Computed values

[HSE06@PBE] ordered Ge₀.₅Si₀.₅C in P6₃mc: computed band gap E_g = 3.23 eV
[PBE0] rubidium tantalum niobium oxide Rb₂TaNbO₆ in Fm3̄m: computed band gap E_g = 3.74 eV
[GGA-PBE] Na3Sb in Pmm2: computed band gap E_g = 0.00 eV; vs observed: Na3Sb (hexagonal, Na3As type, P63/mmc): band gap 1.1 eV (n-type)
[HSE06@PBE] LiTaO3 in R-3c, +4.5% biaxial strain in the (0001) plane: computed band gap E_g = 4.84 eV; vs observed: unstrained LiTaO3 (R3c): band gap 4.5 eV (UV absorption edge)
[GGA-PBEsol] wurtzite cadmium telluride in P6₃mc: computed band gap E_g = 0.66 eV; vs observed: CdTe (P63mc): band gap 1.47 eV (film, UV-Vis absorption)
[LDA] Cu₂SeBr₂ in Pmmm, pressure: 1 GPa: computed band gap E_g = 0.00 eV
[RPBE] FeGa2 in P4/mmm, on the lattice of FeSi2: computed band gap E_g = 0.00 eV
[GGA-PBE] magnesium telluride in P6₃/mmc, pressure: 8 GPa: computed band gap E_g = 0.73 eV; vs observed: MgTe (phase not stated) at ambient pressure: band gap 3.5 eV (approximate)
[LDA] sodium chromium selenide NaCrSe₂ in R3̄m: computed band gap E_g = 0.67 eV
[GW (G0W0@LDA)] BaMg₂Bi₂ intermetallic in P3̄m1, +1.2% [0001] uniaxial strain: computed band gap E_g = 1.12 eV
[rev-vdW-DF2] Sc₂Ge₂Te₅ in P3̄m1, -2.25% (0001) biaxial strain: computed band gap E_g = 0.39 eV
[HSE06@PBE] cesium potassium lead chloride CsKPb₂Cl₆ in P4/mmm, same cell size and shape as CsKSn₂Cl₆: computed band gap E_g = 2.20 eV
[r2SCAN0] CaIrS₂O in Cmcm, pressure: 2.5 GPa: computed band gap E_g = 0.00 eV
[PBE+D4] InGaPAs in Cm, +1.5% biaxial strain in the (001) plane (remark: doubtful: the gap is so narrow that the bands may be crossed or inverted): computed band gap E_g = 0.08 eV
[r²SCAN] Sb₂STe₂, two-dimensional (2D) nanosheet, biaxial strain ε_∥ = +1.2%: computed band gap E_g = 1.09 eV
[GW (G0W0@PBE)] rock-salt strontium telluride, +0.8% (001) biaxial strain: computed band gap E_g = 2.73 eV; vs observed: unstrained SrTe (Fm-3m): smallest direct gap 3.6 eV (optical spectroscopy)
[HSE06@PBE] cadmium platinum hydride CdPtH₆ in R3̄, pressure: 1.5 GPa: computed band gap E_g = 1.84 eV
[B3LYP] TiO2 in P3121: computed band gap E_g = 5.24 eV; vs observed: TiO2 (anatase, I41/amd): band gap 3.2 eV
[vdW-DF2] Hf₅N₅O₂ in C2/m: computed band gap E_g = 0.00 eV
[HSE] lutetium indium nitride LuInN₂ in P4/mmm: computed band gap E_g = 0.72 eV
[GGA-PBEsol] hafnium tantalum nitride Hf₃Ta₅N₈ in Pmm2: computed band gap E_g = 0.00 eV
[GW (G0W0@PBE)] rock-salt lead sulphide, +3.6% [111] uniaxial strain: computed band gap E_g = 0.56 eV; vs observed: unstrained PbS (Fm-3m): band gap 0.39 eV (300 K)
[HSE] MgSc₂SiO₆ in P6̄m2, same cell size and shape as MgIn₂SiO₆: computed band gap E_g = 3.11 eV
[PBE0@PBE] MgZn3O4 in Cm, +3% biaxial strain in the (001) plane: computed band gap E_g = 3.51 eV; vs observed: MgZn3O4 (alloy, P63mc): band gap 3.83 eV (film, optical absorption)
[HSE] lead cadmium sulfide PbCdS₂ in P6̄m2, same cell size and shape as PbZnS₂: computed band gap E_g = 0.00 eV
[GGA-PBE] Sn₄CSi₃ in Pmm2: computed band gap E_g = 0.00 eV
[LDA] AlB3N4 in C2/m: computed band gap E_g = 2.69 eV
[PW91] rubidium magnesium fluoride in Pm3̄m, same cell size and shape as CsMgF₃: computed band gap E_g = 6.51 eV
[GGA-PBE] ordered Cd₀.₇₅Zn₀.₂₅Te in Cm: computed band gap E_g = 0.67 eV
[GGA-PBE] platinum palladium silicide Pt₄Pd₂Si₃ in Amm2, shear strain of +1.12% between the [010] and [100] directions: computed band gap E_g = 0.00 eV
[GGA-PBE] zirconium tantalum niobium nitride ZrTaNbN₃ in Amm2, -0.75% [100] uniaxial strain: computed band gap E_g = 0.00 eV
[optB88-vdW] SbGaSe₂Te in R3m (remark: doubtful: so small a gap may close between the k-points): computed band gap E_g = 0.04 eV